First-principles data

SiC₃O₈ (C2); MACE-MPA-0 (machine-learned potential); VRH shear modulus G: 82.25 GPa; Hill Young's modulus EH: 183.3 GPa; highest zone-center phonon frequency of the computed cell: 1219 1/cm; mixing energy relative to SiO₂ and CO₂ in the P41212 structure: 32.72 meV atom⁻¹; VRH Poisson's ratio: 0.115; longitudinal wave speed cL in a polycrystal: 8.061 km/s
Ga (Cmce), (010) surface, 3.9 Å film; DFT-PBE; work function: 4.0 eV [measured: Ga (Cmce): work function 4.19 eV]
Hg4ZnTe5 (R3m), (11-20) surface, 9.1 Å film; hybrid DFT (HSE06); calculated energy band gap: 1.5 eV
cesium nickel trichloride (CsNiCl₃) (P6₃/mmc), Cu at the Ni position, with 12.5% copper; DFT-PBEsol; length of lattice vector a: 7.100 Å; lattice parameter c: 5.862 Å; avg. dopant–NN distance (6 neighbors): 2.426 Å; ΔV_atom/V_atom: 0.437 %
ordered Zr₀.₅Ti₀.₅Si, (010)-cut slab, ~14 Å thick, indexed on the ordered crystal's axes; DFT-PBEsol; N(E) within ~0.2 eV of EF: 0.570 states/eV per atom
gold (Au), (311)-cut slab, around 9 Å in thickness; DFT (r2SCAN); N(E) within ~0.2 eV of EF: 0.302 states/eV per atom
CsRbNiF₆ (F4̄3m), K at the Rb position, 1/4 substitution; DFT-PBEsol; substitutional energy: 0.1 eV
Sb2Te3 (Immm), (100) surface, 6.5 Å film; DFT-PBE; work function: 4.5 eV [measured: Sb2Te3 (R-3m): work function 4.45 eV (bulk material value)]
BaCa₂As₂ (Cmc2₁), (100)-oriented surface, 9.3 Å thick layer; WC (remark: doubtful: it includes the strain energy of another functional's geometry); specific surface energy: 0.8 J/m^2
Mg₃Cd₃S₄Se₂ (Cm); DFT-PBEsol; length of lattice vector a: 12.63 Å; lattice parameter b: 3.810 Å; lattice parameter c: 10.78 Å
In₃PAs₂ (P3m1), neutral P vacancy defect, periodic cell with 24 atoms; DFT-PBE; average outward displacement of the defect's nearest neighbors: -0.160 Å; maximum host-atom displacement Δr_max: 0.635 Å
ordered Al₀.₅Ga₀.₅F₃ (P4/mmm), neutral Al antisite on the Ga site, relative to the pure elements, supercell of 32 atoms; MACE-MPA-0 (machine-learned potential); energy of formation: -3.8 eV
Cd2SSe (P4/mmm), (110) surface, 11.1 Å film; DFT-PBEsol; nearest-neighbor distance averaged over all atoms: 2.690 Å; slab thickness d between the centres of the outermost atoms: 8.778 Å; smallest interatomic separation: 2.597 Å
Ti₂TaW₃ (P3m1), (112̄0)-oriented surface, 4.5 Å thick layer; DFT (r2SCAN); N(E) within ~0.2 eV of EF: 1.404 states/eV per atom
rhombohedral boron nitride, 2D slab, 4-layer stack; rVV10; calculated min. direct gap: 4.242 eV [measured: BN (hexagonal (layered), P63/mmc): smallest direct gap 6.42 eV (film, 300 K, photocurrent excitation spectroscopy)]
MgGaAl₁₄ (R3̄m); DFT (LDA) (remark: doubtful: the cell and its end members may not have kept one structure); mixing energy relative to MgAl₇ and GaAl₇ in the R3̄m structure: 0.457 meV atom⁻¹
bismuth arsenide (BiAs) (R3m), neutral As vacancy defect, supercell size: 32 atoms, chemical potential limit: As-rich; DFT (LDA) (remark: doubtful: it includes the strain energy of another functional's geometry); energy of formation: 1.5 eV
ordered Sb₂Te₂.₅Se₀.₅ (Cm), (010)-oriented surface, 8.5 Å thick layer; DFT (LDA); ionisation energy: 5.0 eV
ordered YInSc₂Al₀.₅Ga₁.₅N₆ (C2); B3LYP; calculated energy band gap: 3.4 eV
chalcopyrite-type zinc tin antimonide, (110)-oriented surface, 8.9 Å thick layer; DFT-PBEsol (remark: doubtful: the gap is so narrow that the bands may be crossed or inverted); calculated energy band gap: 0.0 eV [measured: bulk ZnSnSb2 (I-42d): band gap 0.4 eV]
Cd₂PI (P3m1), (112̄0)-oriented surface, 10.9 Å thick layer; HSE06@PBE; electron affinity (EA): 3.7 eV
niobium(IV) carbide (NbC) (P6₃/mmc); MACE-MPA-0 (machine-learned potential); cell volume per atom: 13 Å³/atom [measured: NbC (Fm-3m): volume 11.16 Å³/atom (diffraction)]
Si₂CGe (R3m); SevenNet-l3i5 (machine-learned potential) (remark: doubtful: it relaxed to a cell whose proportions differ from the given one's by over 8%); cell volume per atom: 15 Å³/atom
molybdic oxide-II (P2₁/m), 2D slab, 2-layer stack; rev-vdW-DF2; ionisation energy: 8.7 eV [measured: MoO3 (Pnma): ionisation energy 9.5 eV]
ordered Ta₀.₂Nb₀.₈N (P6̄m2), neutral Ta antisite on the Nb site (site 1 of 2), periodic cell with 40 atoms; DFT-PBEsol; average outward displacement of the defect's nearest neighbors: -0.009 Å; maximum host-atom displacement Δr_max: 0.010 Å
Ir₂ZnB₂ (I4/mmm); DFT-PBEsol; E_f: -0.3 eV atom⁻¹
cadmium(II) chloride (CdCl₂) (R3̄m), 2D slab, 4-layer stack; DFT (LDA); ionisation energy: 8.1 eV
Sb2Se2Te (R3m); r2SCAN+D3(BJ) (remark: doubtful: it includes the strain energy of another functional's geometry); E_f: -0.2 eV atom⁻¹
Si₂GeN₄ (P2₁/m), neutral N vacancy defect (site 2 of 4), periodic cell with 28 atoms; mBJ (remark: doubtful); M_tot per cell: 0.500 μB; max. atomic spin moment ms: 0.086 μB
BiSbTe₃, 2D slab; DFT-PBE; ionisation energy: 5.2 eV
AgPdAl₂ (Fm3̄m), Si at the Al position, with 25% silicon; DFT-PBE; length of lattice vector a: 6.279 Å; avg. dopant–NN distance (8 neighbors): 2.736 Å; ΔV_atom/V_atom: 0.471 %
Ru2ZnSi (P4/mmm); PET-OMAD-S (machine-learned potential); VRH shear modulus G: 95.43 GPa; Hill Young's modulus EH: 248.9 GPa; elastic tensor component C11: 328.6 GPa; elastic tensor component C12: 179.6 GPa; elastic tensor component C13: 153.1 GPa; elastic tensor component C33: 285.6 GPa